Calculated properties

When In2GaAlSb4 in P-4m2 is calculated with r2SCAN, the volume is 32.1 Å3/atom.
When AlInP2 in P-4m2 ((001)-plane biaxial strain: +3%, cell clamped out of plane) is calculated with ωB97X, the calculated direct gap E_g,dir is 6.306 eV. When Al0.5In0.5P (alloy, F-43m) is measured, the smallest direct gap is 2.69 eV (film, 5 K).
We ran r2SCAN on InN2Sc in P-4m2 (-0.75% strain applied along the [001] axis) and found that its volume is 15.0 Å3/atom.
We ran r2SCAN on Au5In in R32 and found that its electron-phonon resistivity at 300 K is 9.8 μΩ·cm.
When InLiSSe in I2_12_12_1 (+1.5% strain applied along the [100] axis) is calculated with r2SCAN, the total energy per atom referenced to zero strain is 0.431 meV/atom and the σ (uniaxial, tension positive) is 0.384 GPa.
We ran PET-OMat-S (machine-learned potential) on Zr2WSi6 in C222 and found that its min. optical phonon freq. at Γ (imag. as negative) is 124.4 cm-1.
When 1T-HfS2 (+2% strain applied along the [1-100] axis) is calculated with DSH, the calculated direct gap E_g,dir is 2.769 eV.
We ran TM on CuNiSi2Y in I-4m2 and found that its near-Fermi-level density of states (DOS, window half-width ≈ 0.2 eV) is 0.383 states/eV per atom.
We ran LDA on At2Pb in Cmc2_1 and found that its calculated band gap is 1.27 eV.
We ran HSE06 on Mg2SO in Cmmm and found that its volume is 17.3 Å3/atom.
We ran PET-OMAD-S+D3(BJ) (machine-learned potential) on Al3InP4 in Pmm2 and found that its volume is 21.0 Å3/atom.
When AlInMgS3Se in P1 is calculated with HSE06 (remark: doubtful: it includes the strain energy of another functional's geometry), the mixing energy relative to MgInAlSe4 and MgInAlS4 in the I-4 structure is 2.390 meV/atom.